| crystal | space group | system | method | volume [Å³/atom] | experiment |
|---|---|---|---|---|---|
| BaCd2P2 | P-3m1 | - | DFT (PBE) | 26.1 | - |
| BaSrTi2O6 (BST50) | P4/mmm | biaxially strained by +3.6% in the (110) plane | rigid-ion Morse (force field) | 12.9 | - |
| GeSi3 | R3m | biaxially strained by -2.4% in the (0001) plane | DFT (PBEsol) | 20.0 | - |
| GeZr2TiO8 | C2/m | - | DFT (PBEsol) | 11.3 | - |
| Nb2ZrN3 | P-3m1 | - | MACE-MPA-0 (machine-learned potential) | 11.2 | - |
| Al5P2As3 | R3m | biaxially strained by +1% in the (0001) plane | PET-OMat-S (machine-learned potential) | 22.8 | - |
| In2AlAs2Sb | P3m1 | biaxially strained by -1.6% in the (0001) plane | DFT (r2SCAN) | 28.0 | - |
| Ti4In2BO | P-3m1 | - | PET-OMat-S (machine-learned potential) | 15.6 | - |
| WMoO6 | Fm-3m | biaxially strained by -2.4% in the (001) plane | DFT (r2SCAN) | 13.1 | - |
| ilmenite cobalt titanate | - | biaxially strained by +3% in the (10-10) plane | DFT (PBE) | 10.7 | unstrained CoTiO3 (R-3): volume 10.31 Å³/atom (diffraction) |
| La2NCl3 | Ibam | - | PET-MAD-S 1.6 (machine-learned potential) | 24.5 | - |
| B2 NiAl | Pm-3m | - | SevenNet-l3i5 (machine-learned potential) | 12.0 | volume 11.96 Å³/atom (diffraction) |
| TiP (titanium phosphide) | P63/mmc | - | MACE-MPA-0 (machine-learned potential) | 15.4 | - |
| SnS2 (tin disulfide) | I-42d | biaxially strained by -1.2% in the (001) plane | DFT (PBE) | 30.6 | - |
| Sr2RuO2S2 | Imm2 | - | DFT (PBE) | 18.5 | - |
| PbCdSn2S4 | C2/m | biaxially strained by -1.5% in the (100) plane | DFT-LDA | 22.4 | - |